compound, space group, functional, volume [Å³/atom], experiment
cubic Si, Ia-3, DFT-PBEsol, 18.0, volume = 18.26 Å³/atom (diffraction)